{"formula": "orthorhombic ordered Sb2S1.5Te1.5", "sg": "Immm", "xc": "LDA", "longest distance from Sb to its first shell of neighbours [Å]": 3.225}
{"formula": "GeSb2Se4", "sg": "I-4m2", "case": "at 1 GPa", "xc": "r²SCAN", "volume [Å³ per atom]": 26}
{"formula": "orthorhombic MoW2O9", "sg": "Cmmm", "case": "+3% uniaxial strain along [001], other dimensions held", "xc": "PET-OMat-S (machine-learned potential)", "energy relative to the unstrained cell [meV/atom]": 20.55, "uniaxial stress, positive in tension [GPa]": 13.49}
{"formula": "rhombohedral Li3Ni3TeO8", "sg": "R-3m", "case": "-0.8% biaxial strain in the (0001) plane", "xc": "SevenNet-0 (machine-learned potential)", "energy relative to the unstrained cell [meV/atom]": 0.881, "mean in-plane stress, positive in tension [GPa]": -1.750}
{"formula": "cubic Li2AgBi", "sg": "F-43m", "case": "+0.5% uniaxial strain along [001]", "measured": "unstrained Li2AgBi (F-43m): volume = 19.10 Å³/atom (diffraction)", "xc": "PET-OMat-S (machine-learned potential)", "volume [Å³ per atom]": 20}
{"formula": "orthorhombic ThVB4", "sg": "Cmmm", "xc": "SevenNet-0 (machine-learned potential)", "remark": "without LO-TO splitting", "top optical phonon [cm⁻¹]": 829}
{"formula": "monoclinic HfZr3Si3Ge", "sg": "Pm", "case": "on the lattice of HfTi3Si3Ge", "xc": "GGA-PBE", "density of states within about 0.2 eV of the Fermi level [states/eV per atom]": 0.224}
{"formula": "orthorhombic BaSrHfSnO6", "sg": "Pmmm", "xc": "r²SCAN", "energy of formation [eV per atom]": -3.1}
{"formula": "tetragonal Ti2Ag", "sg": "I4/mmm", "xc": "GGA-PBE", "density of states within about 0.2 eV of the Fermi level [states/eV per atom]": 0.769, "mean Fermi velocity [10⁵ m/s]": 3.070}
{"formula": "monoclinic BiMnS3", "sg": "C2/m", "case": "+0.75% biaxial strain in the (010) plane", "xc": "rev-vdW-DF2", "largest spin moment on one atom [μB]": 2.581, "energy relative to the unstrained cell [meV/atom]": 0.296, "mean in-plane stress, positive in tension [GPa]": 0.393}
{"formula": "Ag3Pt", "sg": "Pm-3m", "xc": "MS2", "density of states within about 0.2 eV of the Fermi level [states/eV per atom]": 0.296, "mean Fermi velocity [10⁵ m/s]": 8.307}
{"formula": "orthorhombic TaIrSi2", "sg": "Pmc2_1", "xc": "LDA", "density of states within about 0.2 eV of the Fermi level [states/eV per atom]": 0.319}
{"formula": "InGaPAs", "sg": "R3m", "xc": "PET-OMat-S (machine-learned potential)", "energy of formation [eV per atom]": -0.3}
{"formula": "tetragonal Sr2ZrTiO6", "sg": "P4/mmm", "case": "at 4 GPa", "xc": "HSE03", "theoretical band gap [eV]": 3.2}
{"formula": "alpha-Ga2O3", "sg": "R-3c", "measured": "density = 6.44 g/cm³ (corundum, calculated from unit cell), a = 4.979, c = 13.429 Å (α (corundum type), 297 K, X-ray diffraction)", "xc": "GGA-PBEsol", "density [g/cm³]": 6.400, "mean distance to the nearest neighbour [Å]": 1.932, "lattice constant a [Å]": 5.005, "lattice constant c [Å]": 13.45, "mean distance from the Ga site to its 6 nearest neighbours [Å]": 2.005}
{"formula": "TiNbCo4Al2", "sg": "R-3m", "xc": "r²SCAN", "remark": "doubtful: it includes the strain energy of another functional's geometry", "energy of formation [eV per atom]": -0.5}